Simulation summary

AlZnIr4B4 (C2/m, #12) was studied in r2SCAN, where its formation enthalpy equals -0.41 eV/atom.

Experiment gives bulk PbO (P4/nmm) a smallest direct gap of 2.84 eV (300 K, optical absorption). Within HSE06@PBE, a nanosheet of tetragonal PbO (layer count 4) is found to have a calculated lowest direct bandgap of 2.930 eV.

Within WC, a nanosheet of In6Te3SeS2 (remark: doubtful: it includes the strain energy of another functional's geometry) is found to have a mixing energy relative to isostructural In2TeSe and In2TeS sheets of -1.267 meV atom⁻¹.

Within PBE+D3(BJ), a nanosheet of Ga3InSe4 (P21/m, #11) (layer count 3) is found to have a cleaving energy of 0.31 J/m².

Within PBE, a (001) slab of Ta2ZrC3 (Immm, #71) (d_slab = 4.8 Å) is found to have a work function φ of 4.28 eV.

Sn4Ge4SSe5Te2 (Pm, #6) was studied in optB88-vdW (remark: doubtful: the cell and its end members may not have kept one structure), where its energy of mixing ΔE_mix (reference states: Ge8SSe5Te2 and Sn8SSe5Te2, both in space group Pm) equals 21.23 meV atom⁻¹.

A substitutional Zn impurity at the Mg site in VMg2Br6 (P-31m, #162) (1 out of 6) was studied in vdW-DF-C09, where its net spin magnetization integrated over the cell equals 9 μ_B and its largest single-site spin moment (m_max) equals 2.826 μ_B.

Within PBEsol, a neutral Ti vacancy in Co4NbTi (F-43m, #216) (24-site supercell, all Δμ = 0 relative to the elemental phases) is found to have an E_f of 2.98 eV.

A (110) slab of rock-salt ScN (Fm-3m, #225) (d_slab = 9.6 Å) was studied in optB88-vdW, where its electron affinity χ equals 3.20 eV.

Within LDA, a (010) slab of NiCoGe2 (Pmc21, #26) (d_slab = 6.0 Å) is found to have a surface energy of 2.35 J/m².

The (11-20) surface of MgZnO2 (P3m1) (8.2 Å film) was studied in PET-OMat-S (machine-learned potential), where its surface energy equals 1.13 J/m².

A neutral Rb vacancy in Rb3CsH4 (Pm-3m, #221) (32-atom supercell) was studied in PBEsol, where its average outward breathing displacement of the defect's nearest neighbours equals 0.248 Å and its maximum host-atom displacement equals 0.262 Å.

A neutral N vacancy (site 1 of 2) in β-Si3N4 (28-atom supercell) was studied in vdW-DF, where its net spin magnetization integrated over the cell equals 1 μ_B and its largest single-site spin moment (m_max) equals 0.215 μ_B.

Within LDA, the (101) surface of Co2B (I4/mcm) (7.9 Å film) is found to have a work function φ of 5.11 eV.

A slab model of the (001) surface of Mo (thickness ≈ 8 Å, Au substituted for the outermost Mo) was studied in PBE, where its work function φ equals 5.03 eV.

Experimentally, MnGeO3 (R-3) has an ordered moment of 4.6 μB (for Mn, 4.2 K, time-of-flight neutron powder diffraction). Within PBEsol, ilmenite-type MnGeO3 (R-3, #148) is found to have a largest single-site spin moment (m_max) of 4.377 μ_B.